Simulation summary

Cs4CuBr3 (cesium copper bromide) [Cmmm] by PET-MAD-S 1.6+D3(BJ) (machine-learned potential) => E_form -1.48 eV/atom
LiMnO2 [P2/c] by DFT (r2SCAN) => max. atomic spin moment ms 3.336 Bohr magnetons; vs expt.: LiMnO2 (Pmmn): ordered moment = 3.69 μB (for Mn, 11 K, neutron powder diffraction)
calcium thioaluminate (CaAl2S4) [R-3m], shear strain of +4.5% between the [1-100] and [0001] directions by HSE06+D3 => calculated smallest direct gap 2.770 eV, strain energy 1.544 meV atom⁻¹, shear stress 0.509 GPa; vs expt.: CaAl2S4 (Fddd): optical gap = 4.83 eV (at 13 K, by optical absorption, on a single crystal)
CaThI2Br4 [C2] by r²SCAN+D3(BJ) => volumetric mass density 4.522 g/cm³, average nearest-neighbor distance ⟨dNN⟩ 2.904 Å, unit cell dimension a 7.179 Å, cell parameter along the b axis 12.52 Å, lattice parameter c 7.172 Å, conventional unit-cell parameter β 105.5 °
Ti-Cr compound TiCr2 [Fd-3m], biaxial ε∥ = +1.5%, (001) plane by hybrid DFT (HSE06) => electronic density of states near the Fermi level (within about 0.2 eV) 0.336 states/eV per atom, strain energy 4.454 meV atom⁻¹, average of the two in-plane principal stresses (tension taken as positive) 3.835 GPa
Pd4AuIn [C2/m], at 12 GPa by DFT (r2SCAN) => calculated electronic band gap 0.00 eV
In3GaAl2As6 [P-4m2] by TM (remark: doubtful: it includes the strain energy of another functional's geometry) => E_form -0.26 eV/atom
ordered Cd0.75Hg0.25Te [Pmm2] by PET-MAD-S 1.6 (machine-learned potential) => E_form -0.49 eV/atom
LaPtAs [I41md], +3% biaxial strain in the (110) plane, other dimensions held by OFR2 => electronic density of states near the Fermi level (within about 0.2 eV) 0.468 states/eV per atom, strain energy 30.67 meV atom⁻¹, average of the two in-plane principal stresses (tension taken as positive) 6.979 GPa
Mg3Nb2O8 (magnesium niobium oxide) [R-3m] by DFT (r2SCAN) => E_form -2.92 eV/atom
Ca2SiF8 [C2/m] by DFT (r2SCAN) => Ca-site bond length averaged over the 8 nearest neighbours 2.365 Å
ilmenite CdSnO3 [R-3], -0.75% uniaxial strain along [11-20] by DFT (r2SCAN) => mean atomic volume 13.0 Å³/atom
ordered MgGa1.5Al0.5O4 [R3m] by DFT (PBEsol) => minimum optical phonon frequency ω_min at the Γ point (imaginary modes negative) 120.7 cm⁻¹, orientationally averaged electronic relative permittivity εr,∞ 3.678, κl,avg (300 K) 15.42 W/(m·K), lattice contribution to the thermal conductivity normal to the c axis at 300 K 15.43 W/(m·K), c-axis component of the lattice thermal conductivity tensor at 300 K 15.40 W/(m·K), average lattice thermal conductivity of the isotopically pure crystal at 300 K 15.54 W/(m·K)
Ti-W-V compound Ti3W2V [P4/mmm] by DFT (r2SCAN) (remark: not the ground state; doubtful) => mean atomic volume 15.6 Å³/atom
TiSi3C4 [Amm2], biaxial ε∥ = +2%, (001) plane by DFT (r2SCAN) => unit cell dimension a 3.195 Å, cell parameter along the b axis 6.441 Å, lattice parameter c 8.763 Å, volumetric mass density 3.318 g/cm³, average nearest-neighbor distance ⟨dNN⟩ 1.916 Å, shortest C–neighbor distance in the first coordination shell 1.894 Å
ordered Cs1.5Rb0.5PdTe2 [C2], P = 4 GPa by DFT (PBEsol) => minimum optical phonon frequency ω_min at the Γ point (imaginary modes negative) 29.58 cm⁻¹
Rh2MgIn [P4/mmm] by DFT (PBEsol) => calculated electronic band gap 0.00 eV
Ga2AlP2N [I-4m2] by mBJ => effective mass of electrons 0.27 m₀
Sc2AsSe [R-3m] by MACE-MPA-0 (machine-learned potential) (remark: without LO-TO splitting) => highest-frequency Γ mode without LO–TO splitting 211 cm⁻¹
B3N2P [C222] by PET-MAD-S 1.6 (machine-learned potential) (remark: without LO-TO splitting) => highest-frequency Γ mode without LO–TO splitting 1121 cm⁻¹
Mg-Pd-Ga compound MgPd2Ga [P4/mmm] by DFT (PBEsol) => electronic density of states near the Fermi level (within about 0.2 eV) 0.449 states/eV per atom, average band velocity magnitude at EF 6.389 10⁵ m/s
PbGeTe4 [I422], biaxial ε∥ = -0.5%, (001) plane by r²SCAN+SOC => mean atomic volume 31.2 Å³/atom
Y2Ru2Ga [Immm] by HISS => calculated electronic band gap 0.00 eV
InGaAl2Sb4 [Cm] by DFT (r2SCAN) => volumetric mass density 4.916 g/cm³, average nearest-neighbor distance ⟨dNN⟩ 2.680 Å, unit cell dimension a 14.66 Å, cell parameter along the b axis 4.425 Å, lattice parameter c 7.673 Å, conventional unit-cell parameter β 99.99 °
cubic trisilicon tetranitride by LAK => mean atomic volume 8.3 Å³/atom; vs expt.: Si3N4 (P63/m): volume = 10.39 Å³/atom (200 K, diffraction)
Mg2ZnSTe2 [Imm2] by PBEsol+D3 => effective mass of electrons 0.18 m₀
CaFeOS [Cmc2_1] by hybrid DFT (HSE06) => effective mass of electrons 1.01 m₀
chalcopyrite copper aluminum selenide, biaxial ε∥ = +2%, (100) plane by hybrid DFT (HSE06) => calculated electronic band gap 2.22 eV; vs expt.: unstrained CuAlSe2 (I-42d): band gap = 2.67 eV (direct)
CsPtH2 [Cmcm] by DFT (PBEsol) => minimum optical phonon frequency ω_min at the Γ point (imaginary modes negative) 16.58 cm⁻¹
HfTi5N6 (hafnium titanium nitride) [P-6m2] by HISS => calculated electronic band gap 0.00 eV
ordered In0.75Al0.25As [Pmm2] by DFT (r2SCAN) => mean atomic volume 26.9 Å³/atom
Pd-Zn compound PdZn5 [P2/m] by AM05 => electronic density of states near the Fermi level (within about 0.4 eV) 0.245 states/eV per atom